Computed values

[AM05] MgSc₂Ni intermetallic [P4/mmm], Pb incorporated on the Mg sublattice, 1 in 8: density of states within about 0.4 eV of the Fermi level = 0.809 states/eV per atom
[HSE03] nickel copper telluride (NiCuTe) [P4/nmm], (001) surface plane, 5.8 Å film (remark: doubtful: it includes the strain energy of another functional's geometry): surface energy = 0.40 J/m²
[DFT (r2SCAN)] Zn₂Sn₂P₃Sb [C2], Se incorporated on the Sb sublattice, 1 in 4: lattice constant a = 12.97 Å, lattice constant b = 5.807 Å, lattice constant c = 5.818 Å, mean distance from the doped site to its 4 nearest neighbours = 2.654 Å, change in volume per atom = -0.378 %
[rVV10] magnesium germanide (Mg₂Ge) [P-62m], (10-10) surface plane, 12.3 Å film (remark: doubtful: it includes the strain energy of another functional's geometry): surface energy = 0.85 J/m²
[DFT (r2SCAN)] Ti₂MoPd intermetallic [Fm-3m], neutral Pd-on-Ti antisite, 32-atom cell: density of states within about 0.4 eV of the Fermi level = 0.646 states/eV per atom
[r²SCAN+D3(BJ)] ReCl2Br2 [Immm]: largest spin moment on one atom = 1.200 μB
[DFT (PBEsol)] calcium oxide (CaO₃), (010) surface slab, about 9 Å thick: lattice constant a = 5.594 Å, lattice constant b = 5.653 Å, mean distance to the nearest neighbour = 1.661 Å, height between the outermost atoms = 7.689 Å
[DFT (r2SCAN)] Zr₄Nb₂C₃N₃ [C2/m]: density of states within about 0.4 eV of the Fermi level = 0.249 states/eV per atom
[hybrid DFT (HSE06)] scandium nickel silicide (Sc₂Ni₆Si), (0001) surface slab, about 11 Å thick (on the ordered crystal's own axes), with Pt for the outermost Ni: density of states within about 0.2 eV of the Fermi level = 0.349 states/eV per atom
[hybrid DFT (HSE06)] Ti₂Co₃NiSiGe₃ [P1]: density of states within about 0.4 eV of the Fermi level = 0.429 states/eV per atom, energy of mixing from Ti2Co3NiSi4 and Ti2Co3NiGe4 in the C222 structure = 1.064 meV/atom
[r²SCAN+SOC] Ti₂VMo₂ intermetallic [R-3m], (0001) surface plane, 9.0 Å film (remark: doubtful: it includes the strain energy of another functional's geometry): surface energy = 2.46 J/m²
[hybrid DFT (HSE06)] copper oxide (Cu₄O₃) [I4₁/amd], As incorporated on the O sublattice (site 1 of 2), 1 in 12 (remark: doubtful: it includes the strain energy of another functional's geometry): substitution energy = 5.60 eV
[DSH] K2CoV2O7 [P-421m], neutral Cu interstitial, 24-atom cell: calculated gap between filled and empty levels = 3.498 eV, net spin moment of the cell = 7 μB, largest spin moment on one atom = 2.705 μB
[PET-OMAD-S (machine-learned potential)] Cd₂HgSe₂Te [Imm2], (100) surface plane, 11.0 Å film: surface energy = 0.25 J/m²
[HSEsol] MgNi₂In intermetallic [P6₃/mmc], (10-10) surface plane, 3.7 Å film (remark: doubtful: it includes the strain energy of another functional's geometry): surface energy = 1.77 J/m²
[DFT-LDA] MnP-type RhGe, (001) surface plane, 12.9 Å film: density of states within about 0.2 eV of the Fermi level = 0.465 states/eV per atom
[hybrid DFT (HSE06)] gold indium tin antimonide (Au₄InSnSb₂) [Fmmm]: calculated band gap = 0.00 eV
[DFT (PBEsol)] In₂GeSiO₇ [Cm], Sc incorporated on the In sublattice, 1 in 6: substitution energy = -5.07 eV
[r²SCAN+SOC] TaIrSi [Pnma], Zr substituting for Ta, 1 in 8 (remark: doubtful: it includes the strain energy of another functional's geometry): substitution energy = -0.94 eV
[DFT (PBEsol)] niobium telluride (Nb₃Te₄) [P6₃/m], Ca incorporated on the Nb sublattice, 1 in 12: density of states within about 0.4 eV of the Fermi level = 0.443 states/eV per atom
[DFT (PBEsol)] Pd₅AuCu₄ intermetallic [Amm2]: calculated band gap = 0.00 eV
[hybrid DFT (HSE06)] SrZnO2 [Pnma], (100) surface, 11.6 Å film (remark: doubtful: the cells may differ in a second way, such as a distortion that only some of them made, so their differences needn't come from the stated change): calculated band gap = 2.52 eV; vs experimental value: SrZnO2 (Pnma): band gap 3.95 eV (nanostructure, optical absorption edge)
[DFT-LDA] BaSrGeS4 [P21/m]: calculated widest gap near the Fermi level = 2.378 eV, calculated gap between filled and empty levels = 2.378 eV
[DFT (r2SCAN)] manganese cobalt germanide (MnCo₂Ge) [Fm-3m]: density of states within about 0.4 eV of the Fermi level = 0.385 states/eV per atom, spin polarisation near the Fermi level = 56.76 %, largest spin moment on one atom = 3.242 μB; vs experimental value: ordered moment 3.25 μB (for Mn, XMCD)